{"formula": "ZnHf2S4", "sg": "Fd-3m", "xc": "r2SCAN", "volume [Å³/atom]": 20}
{"formula": "ordered Ga0.5Al0.5N", "sg": "P3m1", "xc": "r2SCAN", "volume [Å³/atom]": 11}
{"formula": "Ti2PoO6", "sg": "P-1", "xc": "HSE06", "volume [Å³/atom]": 12}
{"formula": "Al4GeSiTe2", "sg": "P3m1", "xc": "r2SCAN+rVV10", "volume [Å³/atom]": 26}
{"formula": "spinel cadmium indium sulfide", "xc": "r2SCAN", "volume [Å³/atom]": 23, "experimental value": "volume 22.48 Å³/atom (diffraction)"}
{"formula": "WBO3", "sg": "R-3c", "xc": "r2SCAN+U", "volume [Å³/atom]": 10}
{"formula": "AlSi2As", "sg": "P3m1", "xc": "r2SCAN", "volume [Å³/atom]": 22}
{"formula": "Zn3Sc7B10", "sg": "Amm2", "xc": "r2SCAN", "volume [Å³/atom]": 12}
{"formula": "Al7Sb9", "sg": "R3m", "xc": "r2SCAN+rVV10", "volume [Å³/atom]": 30}
{"formula": "TiZnLi2O4", "sg": "Pmn21", "xc": "r2SCANh", "volume [Å³/atom]": 11}
{"formula": "Li2Sr8O(O2)8", "sg": "I4/mmm", "xc": "r2SCAN", "volume [Å³/atom]": 13}
{"formula": "ZnPd", "sg": "Cmmm", "xc": "r2SCAN", "volume [Å³/atom]": 14, "experimental value": "ZnPd (P4/mmm): volume 14.06 Å³/atom (diffraction)"}
{"formula": "indium(III) selenide", "sg": "Cm", "xc": "r2SCAN+rVV10", "volume [Å³/atom]": 26, "experimental value": "In2Se3 (R-3m): volume 27.85 Å³/atom (diffraction)"}
{"formula": "Sn4Sb2Te", "sg": "R-3m", "xc": "optB86b-vdW", "volume [Å³/atom]": 30}
{"formula": "AlZnON", "sg": "Pca21", "xc": "r2SCAN", "volume [Å³/atom]": 11}
{"formula": "SnHfO3", "sg": "R-3c", "case": "no spin", "xc": "r2SCAN", "volume [Å³/atom]": 14}
{"formula": "La2Ba3Ge2S4", "sg": "R-3m", "xc": "r2SCAN+rVV10", "volume [Å³/atom]": 29}
{"formula": "ThCu2Si2", "sg": "I4/mmm", "xc": "r2SCAN", "volume [Å³/atom]": 17}
{"formula": "AlSb", "sg": "Pnnm", "xc": "r2SCAN+rVV10", "volume [Å³/atom]": 30, "experimental value": "AlSb (F-43m): volume 28.86 Å³/atom (diffraction)"}
{"formula": "Mn3H2F8", "sg": "C2/m", "xc": "r2SCAN+U", "volume [Å³/atom]": 12}
{"formula": "Nb9TaSc10O40", "sg": "P2", "xc": "r2SCAN", "volume [Å³/atom]": 12}
{"formula": "BaGe2B6", "sg": "R3m", "xc": "r2SCAN", "volume [Å³/atom]": 15}
{"formula": "TiVSi4", "sg": "F222", "xc": "r2SCAN", "volume [Å³/atom]": 13}
{"formula": "Ba3Y2ScTi3N9", "sg": "C2/c", "xc": "HSEsol", "volume [Å³/atom]": 15}
{"formula": "ordered Mg0.5Cd0.5I2", "sg": "R-3m", "xc": "HSE06+D3", "volume [Å³/atom]": 33}
{"formula": "Al2Si5As2", "sg": "P3m1", "xc": "r2SCAN", "volume [Å³/atom]": 21}
{"formula": "TlTi2C", "sg": "P63/mmc", "xc": "r2SCAN", "volume [Å³/atom]": 15}
{"formula": "Mg2GeTa2O9", "sg": "R3c", "xc": "HSE06", "volume [Å³/atom]": 10}
{"formula": "Rh2Zn3", "sg": "I4/mmm", "xc": "r2SCAN", "volume [Å³/atom]": 13}
{"formula": "sodium yttrium oxide", "sg": "R-3m", "xc": "r2SCAN+rVV10", "volume [Å³/atom]": 14, "experimental value": "NaYO2 (C2/c): volume 13.62 Å³/atom (diffraction)"}
{"formula": "Ta4ZrN6", "sg": "P6322", "xc": "r2SCAN", "volume [Å³/atom]": 11}
{"formula": "Ni2MgGe", "sg": "Fm-3m", "xc": "r2SCAN", "volume [Å³/atom]": 12}